Task: estimate the rSCAN result for Cs3P2Br7Cl2 [Cm, No. 8] (remark: doubtful: it includes the strain energy of another functional's geometry).
Answer: alloy formation enthalpy from the P-3m1 parent compounds Cs3P2Cl9 and Cs3P2Br9 3.387 meV atom⁻¹

Q: What does PBE give for the (100) face of CaNi2As2 [I4/mmm, No. 139] (6.2 Å thick film)?
A: The mean nearest-neighbour (NN) spacing is 2.451 angstrom, the extent of the slab's atomic coordinates along the surface normal is 4.445 angstrom and the smallest interatomic separation is 2.271 angstrom.

Q: What does PET-OMat-S (machine-learned potential) give for GaAl2P3 [P3m1, No. 156]?
A: The atomic volume is 20.9 Å^3/atom.

Task: estimate the PBE0@PBE result for the (110) face of ZnTe [F-43m, No. 216] (10.9 Å thick film).
Answer: calculated lowest direct band-gap energy E_dir 3.132 eV
As measured, bulk ZnTe (zincblende, F-43m) has a band gap of 2.3 eV.

Task: estimate the AIREBO (force field) result for a 2D sheet of C [Fmmm, No. 69] (4L) (remark: doubtful: it includes the strain energy of another functional's geometry).
Answer: cleavage energy Ecl 0.31 J/m^2

Q: What does PBEsol give for MoPtNi [Imm2]?
A: The atomic volume is 13.5 Å^3/atom.

Q: What does MACE-MPA-0 (machine-learned potential) give for the (11-20) face of ordered LiTa0.5Nb0.5O3 [R-3, No. 148] (7.7 Å thick film)?
A: The E_surf is 1.04 J/m^2.

Task: estimate the PET-OMat-S (machine-learned potential) result for Hf3Ru3BiAsP [P-6, No. 174].
Answer: atomic volume 17.4 Å^3/atom

Q: What does PBE+D3(BJ) give for TaTe2 [R-3m, No. 166]?
A: The density of states within about 0.2 eV of the Fermi energy is 0.639 states/eV per atom and the average electron speed at the Fermi level is 5.024 10⁵ m/s.

Q: What does PBE give for the (111) face of fcc Cu (10.3 Å thick film) (remark: doubtful: it includes the strain energy of another functional's geometry)?
A: The E_surf is 1.26 J/m^2.
Experiment gives Cu (Fm-3m) a mean surface energy of 1.72 J/m² (polycrystal).

Q: What does PBEsol give for ordered Si1.5Ge0.5C [Imm2, No. 44]?
A: The density of states within about 0.4 eV of the Fermi energy is 0.134 states/eV per atom.

Task: estimate the PBE result for a substitutional Cr impurity at the Mo site in MoAl5 [R-3c, No. 167] (site fraction 1/8).
Answer: density of states within about 0.4 eV of the Fermi energy 0.265 states/eV per atom

Task: estimate the HSE06@PBE result for a sheet of Ga2TeSe [P3m1] (4 layers).
Answer: calculated Eg 1.20 eV
In experiments on GaTe0.5Se0.5 (alloy, monoclinic, C2/m), the band gap is 1.8 eV (nanostructure, photoluminescence).

Q: What does PBEsol give for the (100) surface of TaVP2 [Imm2] (9.6 Å film)?
A: The E_surf is 2.99 J/m^2.

Q: What does PBEsol give for the (010) surface of NiAuSn8 [C222] (22.8 Å film)?
A: The calculated Eg is 0.00 eV.

Q: What does PBE give for zinc-blende GaP [F-43m, No. 216]?
A: The length of lattice vector a is 5.506 angstrom, the density is 4.007 g/cm^3, the mean nearest-neighbour (NN) spacing is 2.384 angstrom and the mean P–neighbor distance (4 nearest neighbors) is 2.384 angstrom.
Experimentally, it has a = 5.451 Å (zincblende, 300 K) and a density of 4.14 g/cm³.

Task: estimate the LDA result for the (100) surface of Na2CdSnTe4 [I-42m] (12.3 Å film).
Answer: calculated Eg 0.74 eV

Task: estimate the r2SCAN+rVV10 result for PdNiGeSi [P21] (remark: doubtful: it includes the strain energy of another functional's geometry).
Answer: E_form -0.27 eV atom⁻¹

Task: estimate the r2SCAN result for a neutral Ge vacancy (site 5 of 5) in SnSi4Ge5 [Cm] (30-atom cell).
Answer: calculated ε(lowest unoccupied) − ε(highest occupied) 0.000 eV

Q: What does HSE06@PBE give for LaYZr2O7 [Imma]?
A: The calculated Eg is 5.17 eV.

Q: What does PBEsol give for TaP2 [I4/mmm, No. 139]?
A: The density of states within about 0.4 eV of the Fermi energy is 0.384 states/eV per atom.

Task: estimate the PBEsol result for MnFe3 [Cmmm, No. 65].
Answer: magnetization M 1.78 μ_B/atom

Q: What does PBEsol give for the (110) face of double perovskite Cs2AgInF6 (9.6 Å thick film)?
A: The conduction band minimum below the vacuum level is 3.94 eV.

Task: estimate the PBEsol result for Hf2ZrVTiN5 [Imm2].
Answer: density 9.658 g/cm^3, mean nearest-neighbour (NN) spacing 2.153 angstrom, length of lattice vector a 3.107 angstrom, unit-cell edge length b 4.420 angstrom, c lattice constant 15.45 angstrom and mean Zr–neighbor distance (6 nearest neighbors) 2.233 angstrom

Task: estimate the PET-MAD-S 1.6 (machine-learned potential) result for the (11-20) face of Si2CGe [R3m, No. 160] (6.7 Å thick film) (remark: doubtful: the cells may differ in a second way, such as a distortion that only some of them made, so their differences needn't come from the stated change).
Answer: E_surf 0.71 J/m^2

Q: What does r2SCAN give for the (010) face of ordered BiSbTe2.5Se0.5 [Cm, No. 8] (8.6 Å thick film) (remark: doubtful: it includes the strain energy of another functional's geometry)?
A: The E_surf is 0.26 J/m^2.

Q: What does PBE give for the (10-10) surface of PtCdAl2 [P-3m1] (14.2 Å film)?
A: The density of states within about 0.2 eV of the Fermi energy is 0.332 states/eV per atom.

Task: estimate the PBEsol+D3(BJ) result for the (0001) face of β-Si3N4 [P63/m, No. 176] (4.3 Å thick film).
Answer: conduction band minimum below the vacuum level 4.57 eV
In experiments on Si3N4 (amorphous), the electron affinity is 2.1 eV.

Task: estimate the r2SCAN+rVV10 result for CuSn3O4 [P4mm, No. 99].
Answer: length of lattice vector a 3.803 angstrom and c lattice constant 8.998 angstrom

Q: What does MACE-MPA-0 (machine-learned potential) give for In2Ga9GeAs12 [Cm, No. 8] (closely spaced dopants)?
A: The pair binding energy (negative = bound) is 0.033 eV.

Task: estimate the PBE result for Hf2WTiC4 [C2/m].
Answer: frequency of the lowest Γ-point optical mode (negative values denote imaginary frequencies) 113.7 cm^-1

Task: estimate the PBE result for the (010) face of ordered Hf0.5Zr0.5N [C2/m, No. 12] (4.8 Å thick film).
Answer: density of states within about 0.2 eV of the Fermi energy 0.662 states/eV per atom